Computed values

With PBEsol, we obtain for cubic Co₃Fe₅ (Im3̄m) ((001) in-plane biaxial strain of -0.8%) an atomic volume of 11 Å3/atom.
With HSE06@PBE, we obtain for an atomically thin sheet of InSbS₃ (at the lattice parameters of InSbSe₃) (remark: doubtful) an IP of 6.2 eV.
Calculations on cubic SnAgKF₆ (F4̄3m) with PET-MAD-S 1.6 (machine-learned potential) yield a G_VRH of 9.40 GPa, a modulus of elasticity (Hill average) of 26.30 GPa, a c11 of 74.34 GPa, a c12 of 28.36 GPa, a c44 of 4.64 GPa and a Poisson's ratio (Voigt–Reuss–Hill average) of 0.400.
With revPBE, we obtain for monoclinic Sn₂Cu₂AuNi₃ (Pm) a calculated band gap of 0.0 eV.
Calculations on monoclinic CTi₂O₆ (C2) with MACE-MPA-0+D3(BJ) (machine-learned potential) yield a ΔE_f of -2.4 eV per atom.
As measured, CoFe (Pm-3m) has a volume of 11.66 Å³/atom (diffraction). Calculations on CoFe (Cmmm) with EAM (force field) yield an atomic volume of 11 Å3/atom.
Calculations on HfZrN2 (Pmma) (-1.2% biaxial strain in the (010) plane) with PBE yield an atomic volume of 12 Å3/atom.
Calculations on trigonal AlScB₂N₄ (P3m1) with rev-vdW-DF2 yield an atomic volume of 9 Å3/atom.
With SevenNet-0 (machine-learned potential), we obtain for trigonal ZnCuO₂ (P3m1) a lowest optical-branch frequency at the BZ center (negative for an imaginary mode) of 47.76 cm^-1.
Calculations on an atomically thin sheet of Mo₃WS₁₂ with PBE yield a calculated band gap of 0.0 eV.
With PBEsol, we obtain for Ba2ScNbO6 (Pmm2) (-1.2% biaxial strain in the (010) plane) a calculated direct gap E_g,dir of 1.165 eV.
When NbNO (P21/c) is measured, the band gap is 2.1 eV (film). Calculations on tetragonal NbNO (I4₁md) with PBEsol yield a calculated band gap of 1.0 eV.
In the lab, GeTe (Fm-3m) shows a volume of 27.27 Å³/atom (diffraction). With LDA, we obtain for hexagonal germanium monotelluride (P6₃mc) an atomic volume of 31 Å3/atom.
Calculations on As4SeO (Pc) with r2SCAN+D3(BJ) yield a density of states within about 0.4 eV of the Fermi energy of 0.315 states/eV per atom.
With PET-OMat-S (machine-learned potential), we obtain for rhombohedral nickel trialuminide (R3̄m) an atomic volume of 14 Å3/atom.
With PBEsol, we obtain for Sc2BiFeO6 (Cm) (-2% biaxial strain in the (001) plane) a cell length a of 8.241 angstrom, a lattice constant b of 5.881 angstrom, a c-axis length of 6.829 angstrom, a density ρ of 4.523 g/cm^3, a mean nearest-neighbour distance of 1.927 angstrom and a minimum distance from Sc to its nearest neighbors of 1.939 angstrom.